r2SCAN+rVV10 predicts that HOF (P212121) has a formation enthalpy of -0.48 eV/atom.
r2SCAN+D4 gives Li2Ge4S9 (Imm2) a shear modulus G of 12 GPa and a modulus of elasticity of 32 GPa.
r²SCAN gives Zn4Ga2As3I5 (Pmm2) a formation enthalpy of -0.51 eV/atom.
r²SCAN predicts that ZnCoAlO4 (Imma) has a formation enthalpy of -2.20 eV/atom.
r2SCAN+U gives Ti3PtO8 (P-42_1m, no. 113) a theoretical minimum direct energy gap of 1.23 eV.
r2SCAN+rVV10 predicts that the (0 0 1) surface of In4CaSrSb2As2 (P2_1/m, no. 11) has a surface energy per unit area of 0.82 J/m^2.
HSE06 predicts that CoSbS (Pbca) has a κ_L along a at 300 K (HSE06, BTE) of 21.72 W/m-K, a phononic thermal conductivity κ_ph parallel to the crystallographic b axis at 300 K from the BTE at the HSE06 level of 23.41 W/m-K, a κ_L along c at 300 K (HSE06, phonon BTE) of 17.67 W/m-K, a Λ at κ_cum/κ_L = 0.5 (HSE06 phonon BTE, 300 K) of 161.3 nm, a directionally averaged lattice thermal conductivity κ_L of the isotopically pure crystal at 300 K from the HSE06 phonon BTE of 21.26 W/m-K and a HSE06-BTE ratio of four-phonon to total scattering for heat-conducting modes at T = 300 K of 2.0 %. As measured, CoSbS (Pbca) has a thermal conductivity of 7.86 W/(m K) (polycrystal, 98% dense, 300 K, laser flash with DSC heat capacity).
Boltzmann equation in r2SCAN+rVV10, with Al's mass set to 63.2 predicts that wurtzite aluminum nitride (P6_3mc, no. 186) (temperature: 300, grain: 20, mass of: Al, mass: 63.2) has an orientationally averaged lattice thermal conductivity κ_lat with boundary scattering in 20 nm grains and the mass of one element changed (r²SCAN-BTE, T = 300 K) of 25.46 W/m-K.